1. bismuth gallium oxide BiGaO3 in Pc: HSE06+D3 average volume per atom 12.6 A^3/atom
2. LuAgSe2 in I41/amd: r²SCAN+rVV10 formation energy per atom -1.32 eV per atom
3. KClF2 in P4/mmm: HSE06 calculated Eg 4.20 eV
4. palladium antimonide Pd2Sb in Pnma: r2SCAN crystallographic density Dx 10.69 g/cm3, E_hull (compound itself excluded from the hull) 57 meV atom⁻¹, cohesive energy per atom 3.97 eV per atom, density of states at the Fermi level 0.39 per eV per atom [experiment: Pd2Sb (naldrettite, Cmc21): density 10.694 g/cm³ (calculated from X-ray cell)]
5. β-nickel pyrophosphate: r²SCAN+U calculated direct band gap 4.10 eV
6. potassium calcium phosphide KCaP in F-43m: HSE06 calculated Eg 2.29 eV
7. YAlO in P4/nmm: PBE average volume per atom 19.7 A^3/atom
8. barium copper tin oxide Ba2CuSnO5 in P4/mmm: r²SCAN+rVV10 formation energy per atom -2.23 eV per atom
9. Cs2NiP2 in Cmcm: r2SCAN average volume per atom 30.1 A^3/atom
10. calcium europium nitride CaEu3N2 in R3m: r2SCAN average volume per atom 24.4 A^3/atom
11. CrAsO4 in I41md: r²SCAN+rVV10 maximum atomic magnetic moment μ_max 2.30 μB, saturation magnetization 0.00 T, lowest energy among non-FM spin configurations, referenced to FM -21 meV per magnetic atom
12. potassium copper antimonide K5CuSb2 in R-3m: HSE06 calculated direct band gap 1.66 eV
13. lithium copper oxide LiCuO2 in C2/m: HSE06 net magnetic moment μ 0.00 Bohr magnetons per atom
14. rubidium lutetium fluoride RbLuF4 in P21/m: PBEsol formation energy per atom -3.60 eV per atom
15. potassium magnesium carbonate in Cm: r2SCAN crystallographic density Dx 2.57 g/cm3, E_hull (compound itself excluded from the hull) 67 meV atom⁻¹, cohesive energy per atom 5.24 eV per atom [experiment: K2Mg(CO3)2 (R-3m): density 2.671 g/cm³ (single crystal)]
16. SrWO4 in P6222: r2SCAN formation energy per atom -2.78 eV per atom [experiment: SrWO4 (I41/a): formation enthalpy -1639 kJ/mol (298 K, Barin's thermochemical tables)]
17. Li5Pd2 in Ibam: r2SCAN formation energy per atom -0.23 eV per atom
18. Li7N2Cl in Cmcm: r2SCAN average volume per atom 11.2 A^3/atom
19. Pt2SeBr2 in I-4m2: an optimally tuned hybrid (PBE-based, with a spin-orbit correction) min. direct gap minus Eg (optimally tuned hybrid DFT) 0.38 eV
20. samarium titanium silicide SmTiSi in P4/nmm: PBE average volume per atom 21.5 A^3/atom
21. cesium potassium yttrium bromide Cs2KYBr6 in Fm-3m: r2SCAN r2SCAN high-frequency relative permittivity 2.71
22. LaNi2AsN in Cmcm: r2SCAN B0 148 GPa
23. niobium vanadium oxide NbV3O6 in P21: r²SCAN+U average volume per atom 10.8 A^3/atom
24. thorium uranium chloride ThUCl8 in I-4: r²SCAN+U calculated direct band gap 1.68 eV